DFT results

When C3LaLi3N6 (space group R3c) is calculated with HSE, the calculated least direct gap is 4.90 eV. We ran HSE on AlAs2CsLi4S (space group Ibam) and found that its calculated least direct gap is 2.27 eV and its calculated band gap with spin-orbit coupling is 2.18 eV. When KN2Ta (space group R3) is calculated with HSE, the calculated least direct gap is 2.84 eV. When KN2Ta (Pbca) is measured, the band gap is 2.5 eV (powder, diffuse reflectance). We ran HSE on GaLaTe2 (space group P2_1/m) and found that its calculated least direct gap is 1.60 eV and its calculated band gap with spin-orbit coupling is 1.47 eV. We ran HSE on KGaSe2 (space group I4/mcm) and found that its calculated least direct gap is 3.28 eV and its calculated band gap with spin-orbit coupling is 2.90 eV. When Al7InMn3PbTe16 (space group P1) is calculated with HSE, the calculated least direct gap is 1.74 eV, the density is 4.86 g/cm³ and the energy above competing phases is 37 meV/atom. When GaTe (space group Cmc2_1) is calculated with HSE, the calculated least direct gap is 1.96 eV. Experimentally, GaTe (P63/mmc) has a smallest direct gap of 1.45 eV (film, optical transmission). When O6P2Tc (space group C2/c) is calculated with r²SCAN, the calculated least direct gap is 1.27 eV and the calculated band gap with spin-orbit coupling is 1.26 eV. When beta-Ga2O3 (space group C2/m) is calculated with HSE, the calculated least direct gap is 4.17 eV, the density is 5.91 g/cm³ and the energy above competing phases is -315 meV/atom. Measurements on Ga2O3 (C2/m) find a smallest direct gap of 4.9 eV (β, ARPES) and a density of 5.9 g/cm³ (β). We ran HSE on Al2Li2MgS5 (space group P2_1) and found that its calculated least direct gap is 4.99 eV. We ran HSE on Cr2Li2O7 (space group C2/m) and found that its calculated least direct gap is 3.77 eV. When Al2O13TaV3 (space group C2/m) is calculated with r²SCAN, the calculated least direct gap is 1.19 eV. We ran HSE on Al2O3 (space group P2_1/c) and found that its calculated least direct gap is 6.35 eV. Experimentally, Al2O3 (R-3c) has a band gap of 8.8 eV. We ran HSE on BeN4Si2Zn (space group Pc) and found that its calculated least direct gap is 6.16 eV. When BeMg2P4Zn3 (space group P-3m1) is calculated with r²SCAN, the calculated least direct gap is 1.17 eV. When FrLi3Al8Sb4Te8 (space group I-4m2) is calculated with HSE, the calculated least direct gap is 1.77 eV and the calculated band gap with spin-orbit coupling is 1.60 eV. We ran HSE on MgN4SiW (space group R3) and found that its calculated least direct gap is 3.99 eV and its calculated band gap with spin-orbit coupling is 3.91 eV. When AgAu2In3O6 (space group C2/m) is calculated with HSE, the calculated least direct gap is 1.36 eV and the calculated band gap with spin-orbit coupling is 1.27 eV. When CsSi13P3 (space group Pmmn) is calculated with HSE, the calculated least direct gap is 0.95 eV. When Cl3KPb (space group Pnma) is calculated with HSE, the calculated least direct gap is 3.63 eV. When CaGdLuO4 (space group Pnma) is calculated with HSE, the calculated least direct gap is 4.95 eV and the calculated band gap with spin-orbit coupling is 4.78 eV. We ran HSE on IrO6Sr4 (space group R-3c) and found that its calculated least direct gap is 1.43 eV. When Mo3Nb2O14 (space group R-3m) is calculated with HSE, the calculated least direct gap is 2.54 eV and the density is 3.94 g/cm³. When AlBe2CuS4 (space group Pmn2_1) is calculated with HSE, the calculated least direct gap is 4.18 eV.